Simulation summary

The (010) surface of HfPdSi [Pnma] (7.7 Å film) was studied in DFT-PBEsol, where its mean distance to the nearest neighbour equals 2.515 Å, its distance between the film's outermost nuclei equals 6.030 Å and its shortest distance between two atoms equals 2.387 Å.
V_Ag^{0} in 3R-AgNiO2 (28-atom cell) was studied in DFT-PBE, where its mean outward shift of the defect site's first shell of neighbours equals 0.087 Å and its largest shift of a host atom equals 0.087 Å.
Within DFT-PBEsol, V_Si^{0} (site 2 of 4) in ZrTiSi4 [Amm2] (30-atom cell, from the pure elements) is found to have a formation energy of 1.2 eV.
Pb_In in CuInSe2 [P-4m2] (1 in 8) was studied in DFT (LDA) (remark: doubtful: it includes the strain energy of another functional's geometry), where its substitution energy equals 1.1 eV.
The (110) surface of SiGe [C2/c] (9.9 Å film, hydrogen-capped) was studied in DFT-PBE, where its electron affinity equals 3.4 eV.
Within DFT (LDA), V_Na^{0} (10-fold site) in Na4HgP2 [R-3m] (28-atom cell) (remark: doubtful) is found to have a net spin moment of the cell of 0.000 μB and a largest spin moment on one atom of 0.000 μB.
Li4ZnCdCl8 [F-43m] was studied in PBE+D3, where its bulk modulus equals 34 GPa.
The (001) surface of scheelite-type NaO4I [I41/a] (11.4 Å film) was studied in DFT-r2SCAN, where its computed smallest direct gap equals 2.817 eV.
Experiment gives ScAuGe (P63mc) a = 4.308, c = 6.846 Å (X-ray diffraction). ScAuGe [P63mc] was studied in DFT-PBEsol, where its lattice constant a equals 4.315 Å, its lattice constant c equals 6.792 Å, its density equals 9.538 g/cm³, its mean distance to the nearest neighbour equals 2.662 Å and its shortest distance between two atoms equals 2.580 Å.
Br_Te (site 2 of 3) in a sheet of Bi2Sb2Se3Te3 (1 in 6) was studied in DFT-PBEsol (remark: doubtful), where its net spin moment of the cell equals 0.292 μB and its largest spin moment on one atom equals 0.020 μB.
Within DFT-r2SCAN, ScInSi2O7 [C2] is found to have a computed band gap of 4.3 eV.
Within DFT-PBEsol, V_Zn^{0} (site 1 of 2) in MgZn3F8 [Immm] (36-atom cell, from the pure elements) is found to have a formation energy of 8.0 eV.
Within DFT-r2SCAN, Bi2Se2IBr [Pmn21] is found to have a mean distance from Br to its 2 nearest neighbours of 3.051 Å.
Within RPBE, a neutral Zr vacancy in ZrNI [R-3m] (24-atom cell, from the pure elements) (remark: doubtful: it includes the strain energy of another functional's geometry) is found to have a formation energy of 9.0 eV.
Within revPBE+D3(BJ), Bi substituting for Sn (site 3 of 4) in SnGe [P3m1] (25% Bi) is found to have a density of states within about 0.4 eV of the Fermi level of 0.317 states/eV per atom.
Within rVV10, a sheet of GeBiSbTe4 [R3m] (1 layer) (remark: doubtful) is found to have an ionization potential of 4.7 eV.
Within PBE+D3(BJ), a (11-20)-oriented surface of In5P3Sb2 [R3m] (6.5 Å film) is found to have an electron affinity of 4.4 eV.
Experimentally, the (110) surface of InSb (F-43m) has an ionisation energy of 4.77 eV (single crystal, (110) face, 300 K, p-type, 5e14 cm-3, photoelectric emission). The (110) surface of zinc-blende InSb [F-43m] (11.4 Å film) was studied in RPBE, where its ionization potential equals 4.3 eV.
A (100)-oriented surface of Rb2SnO2 [P212121] (5.9 Å film) was studied in r2SCAN+D3(BJ), where its surface energy equals 0.2 J/m².
N_i^{0} in Ga2Al2N3As [Cm] (32-atom cell) was studied in DFT-r2SCAN, where its density of states within about 0.4 eV of the Fermi level equals 0.103 states/eV per atom.
Within DFT (LDA), a 2D sheet of InGaSeTe [P3m1] (1 layer) is found to have a cleavage energy of 0.3 J/m².
Zr_Ti (site 7 of 7) in HfTi7Si8 [Pm] (1 in 14) was studied in DFT-PBE, where its substitution energy equals -0.1 eV.
A film, in (001) orientation, of Pb (about 7 Å thick, with Ge for the outermost Pb) was studied in DFT-PBEsol, where its work function equals 4.3 eV.
A (11-20)-oriented surface of GaAlInP3 [P3m1] (7.9 Å film) was studied in r2SCAN+D3(BJ)-ATM, where its electron affinity equals 4.0 eV.